Calculated properties

Crystal & Space group & Case & observed & Functional & Remark & Calculated lowest direct band-gap energy E$_{dir}$ [eV] \\
\hline
Sr$_{2}$LaSbO$_{6}$ & C2/m & - & - & evGW0@r2SCAN & - & 6.394 \\
CsKZrF6 & P312 & -4.5% biaxial strain in the (10-10) plane, other dimensions held & - & LDA & - & 6.815 \\
ordered Al$_{0.75}$Ga$_{0.25}$O & P1 & [001] axis strained uniaxially by +1.2% & - & r²SCAN & - & 3.103 \\
zirconium lead oxide ZrPbO$_{4}$ & Cmmm & in the unit cell of ZrSnO$_{4}$ & - & r²SCAN & - & 1.998 \\
AlGaO2Cl2 & Pmm2 & on the lattice of AlInO2Cl2 & - & DD-RSH-CAM & - & 7.489 \\
Al$_{3}$NP$_{2}$ & P3m1 & (0001)-plane biaxial strain: -2% & - & TPSS & - & 0.160 \\
calcium lanthanum tantalum oxide Ca$_{2}$LaTaO$_{6}$ & R-3 & in the unit cell of Sr$_{2}$LaTaO$_{6}$ & - & r²SCAN & - & 4.275 \\
hafnium nitride Hf$_{3}$N$_{4}$ & C2/m & - & Hf3N4 (cubic (c-Hf3N4), I-43d): band gap = 1.8 eV & HSEsol & - & 1.862 \\
ordered Sc$_{0.25}$Ga$_{0.25}$Al$_{0.5}$N & Cmmm & [100] axis strained uniaxially by +1.2% & - & PBE0 & - & 4.256 \\
In5GaSb6 & P-4m2 & - & - & B3PW91 & doubtful: the run may have ended in a false, metastable or unconverged electronic or spin state & 0.243 \\
copper gallium iodide CuGaI$_{4}$ & I-4 & at a pressure of 1 GPa & - & r2SCAN-L & - & 1.869 \\
cesium magnesium phosphide CsMg$_{4}$P$_{3}$ & P4/mmm & - & - & HSE06 & - & 2.188 \\
rubidium rhodium hydride Rb$_{3}$RhH$_{6}$ & Fm-3m & [110] axis strained uniaxially by -1.6% & - & HSE06 & - & 4.605 \\
PbSb2O6-type CaSb$_{2}$O$_{6}$ & P-31m & (0001)-plane biaxial strain: -3% & - & HSE06@PBE & - & 5.430 \\
ordered Ga$_{0.5}$Al$_{0.5}$N & R-3m & - & - & HSE06 & - & 4.286 \\
lead strontium sulfide Pb$_{2}$SrS$_{3}$ & P-3m1 & - & - & B1WC & - & 1.759 \\
lanthanum molybdenum nitride LaMoN$_{3}$ & Pmc2$_{1}$ & - & - & r2SCANh & - & 2.423 \\
ordered GaTe$_{0.5}$Se$_{0.5}$ & R3m & - & GaTe0.5Se0.5 (alloy, monoclinic, C2/m): band gap = 1.8 eV (nanostructure, photoluminescence) & HSE06+D3 & - & 1.359 \\
CdV2O6 & C2/m & - & - & DD-RSH-CAM & - & 5.606 \\
K$_{4}$NiSb$_{2}$S$_{8}$ & P-1 & - & - & WC & - & 0.951 \\
Cs$_{3}$TaTe$_{2}$Po$_{2}$ & Fmm2 & - & - & revM06 & - & 3.506 \\
Sr$_{4}$GeSe$_{5}$ & I4 & - & - & MS2 & - & 2.787 \\
SrGeF$_{6}$ & Fm-3m & - & - & HSE12 & - & 9.325 \\
lead cadmium sulfide PbCdS$_{2}$ & Amm2 & - & - & r2SCAN+rVV10+SOC & doubtful: the gap is so narrow that the bands may be crossed or inverted & 0.764 \\
beryllium zinc selenide BeZnSe$_{2}$ & Pmc2$_{1}$ & - & - & HSE06 & - & 3.444 \\
ordered CdS$_{0.5}$Se$_{0.25}$Te$_{0.25}$ & I-42m & - & - & PBE0 & - & 2.163 \\
Ca$_{2}$SiTe$_{4}$ & I-42m & - & - & HSE06 & - & 2.285 \\
CaGa2As2 & R-3m & - & - & GW (G0W0@r2SCAN) & - & 0.618 \\
tetragonal PbTiO3 & P4mm & +1.5% shear strain between [001] and [100] & - & r²SCAN & - & 3.159 \\
hafnium tantalum oxide HfTa$_{2}$O$_{7}$ & Pa-3 & - & - & HISS & - & 6.691 \\
BSe & P-3m1 & in the unit cell of BS & - & mTASK & - & 4.608 \\
strontium lutetium bismuth oxide Sr$_{2}$LuBiO$_{6}$ & C2/m & - & - & r2SCAN0 & - & 4.839 \\